Calculated properties

Calculations on MgYIr2Ga2 (P-3m1, no. 164) (-1% (0001) biaxial strain) with r²SCAN (remark: without LO-TO splitting) yield a highest-frequency Γ mode without LO–TO splitting of 317 cm^-1.
Calculations on skippenite (Bi2Se2Te) (-0.75% (0001) biaxial strain) with GFN1-xTB (tight binding) yield a strain energy of 0.594 meV/atom and a mean in-plane normal stress in the tension-positive convention of -0.478 GPa.
With r²SCAN, we obtain for Y6In2GaP3 (C2/m, no. 12) a DOS within ~0.4 eV of E_F of 0.440 states/eV per atom.
With r²SCAN, we obtain for CoTeI (Pmmn, no. 59) a DOS within ~0.2 eV of E_F of 0.340 states/eV per atom.
With PBEsol, we obtain for TiAg (P4/mmm) a DOS within ~0.2 eV of E_F of 1.238 states/eV per atom and an average Fermi velocity of 3.725 10⁵ m/s.
With r²SCAN, we obtain for LaPt5 (Cmmm, no. 65) a DOS within ~0.4 eV of E_F of 0.636 states/eV per atom.
With PBEsol, we obtain for BiInS2 (R3m) a hole effective mass (harmonic mean over directions) of 0.224 m0, a polycrystalline shear modulus in the Voigt-Reuss-Hill approximation of 14.93 GPa, a VRH-averaged elastic modulus E of 39.15 GPa, an elastic constant C11 of 60.30 GPa and an elastic constant C12 of 26.04 GPa.
Calculations on Ba2ZnWSe6 (Fm-3m, no. 225) with LDA yield a calculated bandgap of 0.00 eV.
With AM05+SOC, we obtain for YSn2N3 (P-3m1) a V/N of 14.1 A^3/atom.
Calculations on CaClBr (P21/m) with r²SCAN yield a total (electronic + ionic) dielectric constant of 6.8.
With r²SCAN, we obtain for VWRhPt (Pmmm) an E_f of -0.37 eV/atom.
With Stillinger-Weber (force field), we obtain for CdZn2S2Te (P3m1, no. 156) an elastic constant C44 of 31.26 GPa, a Poisson's ratio (Voigt–Reuss–Hill average) of 0.301, a polycrystalline longitudinal sound velocity of 5.208 km s⁻¹, a transverse elastic wave velocity in the polycrystal of 2.776 km s⁻¹ and a θ_D from elastic constants of 318.2 K.
Calculations on ZrTi2AgN (P4/mmm, no. 123) with LDA yield a DOS within ~0.2 eV of E_F of 0.906 states/eV per atom, a polycrystalline shear modulus in the Voigt-Reuss-Hill approximation of 88.19 GPa, a VRH-averaged elastic modulus E of 228.3 GPa, an elastic constant C11 of 333.4 GPa, an elastic constant C12 of 125.7 GPa and an elastic constant C13 of 94.77 GPa.
Calculations on SnSeTe (C2/m, no. 12) with PBEsol yield a DOS within ~0.2 eV of E_F of 0.437 states/eV per atom.
Calculations on AlB2N3 (Imm2, no. 44) with optPBE-vdW yield a V/N of 7.4 A^3/atom.
As measured, unstrained ScVO4 (I41/amd) has an optical gap of 3.49 eV (77 K, lowest band of the luminescence excitation spectrum). Calculations on ScVO4 (I41/a, no. 88) (at the lattice parameters of LuVO4) with N12-SX yield a calculated lowest direct band-gap energy E_dir of 3.962 eV.
Calculations on NaCuInGaTe4 (I-4, no. 82) with PBEsol yield an elastic constant C13 of 32.81 GPa, an elastic constant C33 of 44.31 GPa, an elastic constant C44 of 12.46 GPa, a Poisson's ratio (Voigt–Reuss–Hill average) of 0.373, a polycrystalline longitudinal sound velocity of 3.182 km s⁻¹ and a transverse elastic wave velocity in the polycrystal of 1.432 km s⁻¹.
With PET-MAD-S 1.6 (machine-learned potential), we obtain for HfTaGaC (P-3m1) (-0.5% biaxial strain in the (11-20) plane) (remark: without LO-TO splitting) a highest-frequency Γ mode without LO–TO splitting of 606 cm^-1.
Calculations on Sn7STe6 (R-3m, no. 166) with PBEsol (remark: without LO-TO splitting) yield a highest-frequency Γ mode without LO–TO splitting of 184 cm^-1.
Calculations on RbCaIrH6 (F-43m, no. 216) with PBEsol yield a polycrystalline shear modulus in the Voigt-Reuss-Hill approximation of 9.81 GPa, a VRH-averaged elastic modulus E of 27.10 GPa, an elastic constant C11 of 66.56 GPa, an elastic constant C12 of 23.88 GPa and an elastic constant C44 of 5.48 GPa.
With r²SCAN, we obtain for ZrNi6Al (P4/mmm, no. 123) (P = 16 GPa) a min. optical phonon freq. at Γ (imag. as negative) of 160.2 cm^-1.
With r²SCAN, we obtain for Ba2MgAl7 (P-4m2) a ρ of 3.324 g/cc, an average nearest-neighbor distance ⟨d_NN⟩ of 2.885 angstrom, a lattice constant a of 4.593 angstrom, a unit-cell edge length c of 11.55 angstrom and a mean Mg-site bond distance (CN = 4) of 2.796 angstrom.
Calculations on BaVNiSb2 (I-4m2, no. 119) with PBEsol+DMFT yield a largest long-lived d-shell local moment in the paramagnetic state of 1.629 μ_B, a maximum short-time (τ = 0) d-shell moment of 2.496 μ_B and a quasiparticle mass enhancement 1/Z of 2.911.
Calculations on ZnBi2SnO6 (R3) with r2SCAN+D3(BJ)-ATM yield a calculated lowest direct band-gap energy E_dir of 3.755 eV.